First-principles data

Al4AsSb3 in P3m1 / MACE-MPA-0 (machine-learned potential) / mean atomic volume 28.2 A^3/atom
Hg5SeTe4 in I-4 / r2SCAN / mean atomic volume 34.2 A^3/atom
Sn3S3Se2Te in Cm / r2SCAN+D3(BJ) / mean atomic volume 25.8 A^3/atom
Pb2CdSeTe2 in Imm2 / PET-OMat-S (machine-learned potential) / mean atomic volume 31.3 A^3/atom
CaNb2Ru3 in P4/mmm / mBEEF / mean atomic volume 17.2 A^3/atom
Ag2ZnSnS4 in I-42m / PBEsol / mean atomic volume 22.2 A^3/atom
rhombohedral ErOF / PBEsol / mean atomic volume 12.8 A^3/atom
La2PdPtGa4Al8 in I4/mmm / PBEsol / mean atomic volume 18.6 A^3/atom
Li4GeO4 in Cmcm / mBEEF / mean atomic volume 9.4 A^3/atom [experimental value: volume 9.60 Å³/atom (diffraction)]
Cs3BP2 in C2/c / PET-OMat-S (machine-learned potential) / mean atomic volume 38.3 A^3/atom [experimental value: volume 36.78 Å³/atom (diffraction)]
Mg2NbPd3 in P4/mmm / r2SCAN+D3(BJ)-ATM / mean atomic volume 15.6 A^3/atom
Ga2SSe2 in Cm / PBEsol (remark: doubtful: it relaxed to a cell whose proportions differ from the given one's by over 8%) / mean atomic volume 23.7 A^3/atom